Crystal  Space group  Case  Functional  Mean atomic volume [A^3/atom]  experiment
orthorhombic Hf₂NbTi₅Si₈  Pmm2  +1.2% (010) biaxial strain  GGA-PBEsol  15.4  -
Ti8Si5Ge3  P2/m  +2% uniaxial strain along [001]  GGA-PBEsol  14.8  -
tetragonal HfZr₂SiO₈  I4̄  at p = 10 GPa  PET-OMAD-S (machine-learned potential)  10.1  -
monoclinic AuCu₅Sn₄Bi₂  Cm  -  GGA-PBEsol  19.9  -
monoclinic In₅P₃As₂  Cm  -  GFN1-xTB (tight binding)  27.1  -
ZnSnPAs  I212121  +1.5% uniaxial strain along [001]  SevenNet-l3i5 (machine-learned potential)  24.8  -
rhombohedral PbNb₂O₆  R3  +1% (0001) biaxial strain  r²SCAN  14.2  unstrained PbNb2O6 (R3m): volume 13.62 Å³/atom (diffraction)
trigonal GaAlSb₂  P3m1  -  GGA-PBE  30.1  -
tetragonal PbZn₄Se₅  I4/mmm  -  MACE-MPA-0 (machine-learned potential)  21.8  -
trigonal Mo₄S₇Se  P3m1  at p = 4 GPa  PBE+D3(BJ)  16.5  -
trigonal SnSiC₂  P3m1  P3m1 ordered phase, 12% dissimilar pairs  PET-OMAD-S+D3(BJ) (machine-learned potential)  12.8  -
tetragonal Hf₂VRh  P4/mmm  P4/mmm ordered phase, 67% dissimilar pairs  GGA-PBEsol  17.0  -